| Formula | Space group | Case | Method | Remark | Result | measured |
|---|---|---|---|---|---|---|
| CdZnO2 | P-4m2 | - | PBE+U | - | calculated direct band gap 0.220 eV | - |
| Si7Ge3Sn4 | R3m | +1% biaxial strain in the (10-10) plane | PBEsol | - | lattice parameter c 71.64 Å; calculated density 4.287 g/cm3; avg. NN distance r_NN 2.478 Å; minimum first-shell coordination distance d_min of Ge 2.409 Å; maximum distance from Ge to its first-shell neighbors 2.571 Å; strain component in the direction normal to (10-10) -0.697 % | - |
| orthorhombic ordered In0.5Ga0.5P0.5As0.5 | Pmm2, orthorhombic | - | PBEsol | - | calculated energy gap 0.3 eV | - |
| monoclinic SnSi2O6 | C2, monoclinic | -0.8% (001) biaxial strain | revTPSS | - | calculated direct band gap 3.566 eV | - |
| Ni4GeSi3 | Pm | +3% biaxial strain in the (001) plane | SCAN | - | density of states N(E) averaged over approximately E_F ± 0.2 eV 0.263 states/eV per atom | - |
| rocksalt LiH | - | - | PBE+D3(BJ) | without LO-TO splitting | highest phonon wavenumber at q = 0 (without LO–TO splitting) 704 cm⁻¹ | highest zone-centre phonon = 592 cm⁻¹ (zone-centre TO phonon) |
| orthorhombic NaGaSiO4 | I2_12_12_1, orthorhombic | pressurized to 3 GPa | r²SCAN | - | a 6.056 Å; lattice parameter b 7.030 Å; lattice parameter c 7.339 Å; calculated density 3.929 g/cm3; avg. NN distance r_NN 1.746 Å; average nearest-neighbor distance at the 4-coordinate Na site 2.201 Å | - |
| antifluorite Mg2Ge | - | - | PBEsol | - | G_Hill 43.92 GPa; polycrystalline Young's modulus (Hill) 103.1 GPa; C11 112.5 GPa; C12 22.79 GPa; C44 43.32 GPa; Hill-averaged Poisson ratio 0.174 | shear modulus = 46.9 GPa (single crystal, isotropic average of measured single-crystal elastic constants), C11 = 118 GPa (single crystal, 298 K, adiabatic), C12 = 23 GPa (single crystal, 298 K, adiabatic), C44 = 46.5 GPa |
| tetragonal AlTaO4 | P-4m2, tetragonal | pressurized to 12 GPa | PBE | - | a 3.369 Å; lattice parameter c 5.040 Å; calculated density 7.894 g/cm3; avg. NN distance r_NN 1.907 Å; minimum first-shell coordination distance d_min of O 1.903 Å; maximum distance from O to its first-shell neighbors 1.910 Å | AlTaO4 (alumotantite, Pbcn) at ambient pressure: density = 7.47 g/cm³ |
| cubic PbGeSi4N8 | F-43m, cubic | - | PBEsol | - | ε_s 14 | - |
| K2SbNbO6 | P4/mmm | at 10 GPa | PBEsol | - | change in cell volume -4.881 % | - |
| cubic Si3N4 | - | pressurized to 8 GPa | PBE+D4 | doubtful | hole effective mass m_h* harmonically averaged over directions 0.772 m_0 | - |
| monoclinic MgZn6O7 | C2/m, monoclinic | - | HSE06 | - | calculated energy gap 2.8 eV | - |
| cubic CsCaH3 | Pm-3m, cubic | (111) biaxial strain, ε_∥ = +2%, ε_⊥ = 0 | LDA | - | avg. NN distance r_NN 2.448 Å; minimum first-shell coordination distance d_min of H 2.264 Å; maximum distance from H to its first-shell neighbors 2.264 Å | - |
| PtPdS4 | - | sheet, -3% biaxial strain in its plane | PBEsol | - | electron effective mass 0.49 m_0 | - |
| monoclinic ordered MoS0.25Se1.75 | Pm, monoclinic | ε_[100] = +2%, uniaxial | GLLB-SC | - | calculated direct band gap 1.489 eV | - |
| orthorhombic Tl2InCl3 | Cmmm, orthorhombic | - | PBEsol | - | V/N 26 A^3/atom | - |
| tetragonal ordered In0.5Ga0.25Al0.25Sb | P-4m2, tetragonal | - | PBE+D3(BJ) | doubtful: the gap is so narrow that the bands may be crossed or inverted | calculated direct band gap 0.119 eV | - |
| trigonal TiSiC2 | P3m1, trigonal | - | r²SCAN | - | calculated direct band gap 1.394 eV | - |
| WTe2 | - | sheet | HSE06@PBE | - | calculated direct band gap 1.839 eV | - |
| InGaAl2N4 | P-6m2 | at 2 GPa | LDA | - | hole effective mass m_h* harmonically averaged over directions 0.580 m_0 | - |
| Mg2CdZnSe4 | Cm | - | PBEsol+D3(BJ) | - | V/N 25 A^3/atom | - |
| trigonal AgCuSn2 | P-3m1, trigonal | - | PET-OMat-S (machine-learned potential) | - | bulk modulus B 59 GPa | - |
| BaCd2O3 | Cmmm | at 2 GPa | PBE+D3(BJ) | - | calculated energy gap 0.0 eV | - |